Calculated properties

When MgRuO₄(001) (space group #14) (10.0 Å film) is calculated with r²SCAN, the calculated energy band gap is 0.00 eV.
When Sr₂IrN₂(001) (space group #139) (18.6 Å film) is calculated with vdW-DF-cx, the calculated energy band gap is 0.00 eV.
We ran r²SCAN on CaMgLa₂(110) (space group #123) (11.3 Å film) and found that its calculated energy band gap is 0.00 eV.
We ran HSEsol on an isolated sheet of RhTeCl (space group #12) (2 layers) and found that its calculated energy band gap is 1.85 eV. In experiments on bulk RhTeCl (C2/m), the band gap is 0.7 eV (295 K, transmission EELS excitation onset).
We ran r²SCAN on CdHg₂S₂Se(010) (space group #36) (10.9 Å film) and found that its calculated energy band gap is 1.02 eV.
We ran HSE06 on CdHgZn2S4 (space group I-4) and found that its calculated energy band gap is 1.99 eV.
We ran LDA on SrMg₂Bi₂ (space group #12) and found that its calculated energy band gap is 0.00 eV.
We ran SCAN on InSb(101) (space group #136) (12.0 Å film) and found that its calculated energy band gap is 0.68 eV. When bulk InSb (F-43m) is measured, the band gap is 0.16 eV.
We ran PBEsol on the (10-10) surface of Zr6RuIn (space group R-3) (7.0 Å film) and found that its calculated energy band gap is 0.00 eV.
When a (010) thin film of Ti₂Al (about 9 Å thick, with Cd for the outermost Al) is calculated with PBEsol, the calculated energy band gap is 0.00 eV.
When Pt₄CuSn(100) (space group #12) (8.8 Å film) is calculated with HSE03+SOC, the calculated energy band gap is 0.00 eV.
We ran HISS on NiAu2In (space group I4/mmm) and found that its calculated energy band gap is 0.00 eV.